First-principles data

Hf2Ta3MoC6 (space group P-3m1) by AM05 → theoretical electronic band gap 0.00 eV
LaCu2Si (space group R-3m) by HISS (remark: without LO-TO splitting) → ω_max(Γ) 320 1/cm
BNbO4 (space group I-4, tetragonal), on the lattice of BVO4 by HSEsol → softest optical mode frequency at q = 0 (negative if unstable) 96.47 1/cm
NaCdIrH6 (space group F-43m, cubic), on the lattice of NaMgIrH6 by r2SCAN meta-GGA → static dielectric constant κ 14.5
Y2PdSi (space group Amm2) by PET-OMAD-S (machine-learned potential) → formation energy from the elements -0.90 eV per atom
TiRhCuGa (space group F-43m), +1.2% biaxial strain in the (111) plane by r2SCAN meta-GGA → D(E) averaged from about 0.2 eV below to about 0.2 eV above EF 0.758 states/eV per atom, Fermi-surface average of vF 3.027 10⁵ m/s, strain energy 3.818 meV atom⁻¹, average in-plane stress (tensile positive) 3.588 GPa
L12 Ni3Sn, +0.8% uniaxial strain along [001] by HSE06 hybrid DFT → V/N 12.5 Å³/atom; vs experimental value: unstrained Ni3Sn (Pm-3m): volume 13.03 Å³/atom (diffraction)
ordered InP0.8Sb0.2 (space group I-4m2, tetragonal) by PET-OMAD-S (machine-learned potential) → V/N 27.1 Å³/atom
ordered Na2ZrSe1.5S1.5 (space group Cm, monoclinic) by PET-OMat-S+D3(BJ) (machine-learned potential) → polycrystalline shear modulus in the Voigt-Reuss-Hill approximation 16.83 GPa, Hill Young's modulus EH 44.35 GPa, Voigt-Reuss-Hill Poisson ratio ν_VRH 0.317, longitudinal sound velocity vl (polycrystalline) 4.124 km/s, shear sound speed (polycrystalline) 2.134 km/s, ΘD (elastic) 251.0 K
PbGe8Si3 (space group P3m1, trigonal) by DFT-LDA → V/N 22.8 Å³/atom
Hf2InN (space group P63/mmc, hexagonal), +3% biaxial strain in the (11-20) plane, other dimensions held by DFT (PBEsol) (remark: without LO-TO splitting) → ω_max(Γ) 520 1/cm
WC-type NbN, at 7.5 GPa by MN12-SX → theoretical electronic band gap 0.00 eV; vs experimental value: NbN (δ, cubic, Fm-3m) at ambient pressure: band gap 0 eV (a metal, no gap)
FrInS2 (space group C2/c, monoclinic) by r2SCAN meta-GGA → V/N 36.3 Å³/atom
Ga3Al3P2Sb4 (space group P3m1, trigonal) by MACE-MPA-0 (machine-learned potential) → V/N 27.0 Å³/atom
PbSiGe2 (space group C2/m, monoclinic), +3% uniaxial strain along [010] by PET-OMat-S (machine-learned potential) (remark: without LO-TO splitting) → ω_max(Γ) 345 1/cm
RbLiZnO2 (space group P3m1) by HSE06 hybrid DFT → theoretical smallest direct gap 3.237 eV